DFT-PBEsol gives AgAsF$_{4}$ (Cmmm, no. 65) (under 8 GPa pressure) a calculated band gap of 1.11 eV.

PBEsol+SOC predicts that MgHgBi (F$\bar{4}$3m, no. 216) has an energy of formation of -0.06 eV per atom.

DFT-PBEsol gives GeSi2 (P3m1) a calculated smallest direct gap of 0.864 eV.

DFT-PBE predicts that a 2D form of VS$_{2}$ has a density of states within about 0.2 eV of the Fermi level of 0.774 states/eV per atom.

DFT-PBE gives AgCu$_{2}$Al (R$\bar{3}$m, no. 166) a lattice constant a of 4.300 Å, a lattice constant c of 21.15 Å, a density of 7.703 g/cm³ and a mean distance to the nearest neighbour of 2.557 Å.

DFT-PBEsol predicts that Co4BC (I422) (remark: doubtful) has a net moment of 0.66 μB per atom.

DFT-PBEsol gives SiO$_{2}$ (P1, no. 1) a mean electron mass of 0.59 electron masses. Experimentally, SiO2 (amorphous) has an electron mass of 0.5 m_e (film, tunnelling effective mass, thermally grown thin oxide, Fowler-Nordheim tunnelling).

PBE+D4 gives Hg$_{2}$Cd (I4/mmm, no. 139) a volume of 23.3 Å³ per atom.

PET-OMat-S (machine-learned potential) predicts that rutile SnO$_{2}$ (P4$_{2}$/mnm, no. 136) (under 5 GPa pressure) has a volume of 12.3 Å³ per atom. In the lab, SnO2 (P42/mnm) at ambient pressure shows a volume of 11.91 Å³/atom (diffraction).

DFT-PBE gives 3R-LaCuO$_{2}$ a volume of 18.4 Å³ per atom. When it is measured, the volume is 18.10 Å³/atom (diffraction).

SevenNet-0 (machine-learned potential) predicts that bcc Ba has a volume of 59.5 Å³ per atom. In the lab, it shows a volume of 63.44 Å³/atom (300 K, diffraction).

DFT-PBE predicts that Fe3NiC4 (Cm) (on the lattice of Fe3NiB4) has a mean distance to the nearest neighbour of 1.929 Å and a mean distance from the C site to its first shell of neighbours of 2.057 Å.

TPSS predicts that RbBr$_{2}$F (P4/mmm, no. 123) has a mean electron mass of 0.38 electron masses.

MACE-MPA-0 (machine-learned potential) gives a 2D form of WSSe (biaxial in-plane strain ε = -1.5%) an energy relative to the unstrained cell of 6.220 meV/atom and a mean in-plane stress, positive in tension of -2.250 N/m.

DFT (LDA) gives Hf$_{2}$P$_{3}$I$_{3}$ (Pm, no. 6) (under biaxial strain of +0.8% in the (001) plane) a density of states within about 0.2 eV of the Fermi level of 0.182 states/eV per atom.

MACE-MPA-0 (machine-learned potential) predicts that Co$_{4}$Cu$_{3}$Al$_{7}$ (P3m1, no. 156) (+1.6% [11$\bar{2}$0] uniaxial strain) has an energy relative to the unstrained cell of 1.137 meV/atom and a uniaxial stress, positive in tension of 1.677 GPa.

DFT-PBEsol gives spinel CuCr$_{2}$Se$_{4}$ (+0.8% [001] uniaxial strain) a density of states within about 0.4 eV of the Fermi level of 0.346 states/eV per atom, a spin polarisation near the Fermi level of 66.99 %, a largest spin moment on one atom of 2.761 μB, an energy relative to the unstrained cell of 0.305 meV/atom and a uniaxial stress, positive in tension of 0.654 GPa. Measurements on unstrained CuCr2Se4 (Fd-3m) find an ordered moment of 2.81 μB (for Cr, neutron diffraction).

PET-OMAD-S (machine-learned potential) gives CdRuPBi (R3m, no. 160) a volume of 21.1 Å³ per atom.

DFT-r2SCAN gives Fe$_{2}$SeTe (Pmmn, no. 59) a net moment of 1.18 μB per atom.

AM05 gives PtNiGeSi (Pm) (+1.2% biaxial strain in the (001) plane) a density of states within about 0.2 eV of the Fermi level of 0.351 states/eV per atom.

GFN1-xTB (tight binding) predicts that zinc-blende CuBr (+0.8% [110] uniaxial strain) has a lowest optical phonon at the zone centre (negative if imaginary) of 167.0 cm⁻¹.

HSE06@PBE predicts that AlGaN$_{2}$ (C2/m, no. 12) has a calculated smallest direct gap of 3.222 eV.

PET-OMat-S (machine-learned potential) gives KGdIr$_{2}$Se$_{6}$ (P4/mmm, no. 123) (under biaxial strain of +1.2% in the (001) plane) a mean in-plane stress, positive in tension of 1.119 GPa.

DFT-PBE gives SiSn (P3m1, no. 156) (under biaxial strain of +1.5% in the (0001) plane) a density of states within about 0.2 eV of the Fermi level of 0.149 states/eV per atom, an energy relative to the unstrained cell of 3.577 meV/atom and a mean in-plane stress, positive in tension of 1.395 GPa.

PW91 predicts that D023 MnPd3 (I4/mmm) (spins alternating (110) planes) has a net moment of 0.00 μB per atom.

DFT-r2SCAN predicts that Y$_{2}$Mg$_{3}$Zn$_{5}$ (Amm2, no. 38) has a volume of 20.4 Å³ per atom.

DFT-PBEsol predicts that wurtzite HgS has a bulk modulus of 60 GPa. In experiments on HgS (cinnabar, P3121), the bulk modulus is 19.4 GPa (powder, compressibility data).

PET-OMat-S (machine-learned potential) predicts that CdCuSb (F$\bar{4}$3m, no. 216) has a longitudinal speed of sound in a polycrystal of 3.708 km/s, a transverse speed of sound in a polycrystal of 1.852 km/s and an elastic Debye temperature of 222.3 K.

DFT-PBE gives Mn$_{3}$Pt$_{3}$SbP$_{2}$ (P$\bar{6}$, no. 174) a density of 10.80 g/cm³, a mean distance to the nearest neighbour of 2.494 Å, a lattice constant a of 6.584 Å, a lattice constant c of 3.825 Å and a mean distance from the Pt site to its 12 nearest neighbours of 2.831 Å.

DFT-r2SCAN predicts that K$_{2}$TaNbO$_{6}$ (Fm$\bar{3}$m, no. 225) (remark: doubtful) has a hole mass (harmonic mean over directions) of 1.477 m_e.

PET-MAD-S 1.6+D3(BJ) (machine-learned potential) predicts that Ba2TiSnO6 (P4mm) (+3% uniaxial strain along [110]) has a volume of 13.6 Å³ per atom.

HSE06@PBE gives a sheet of Mg2GeSe6S an ionization potential of 6.57 eV.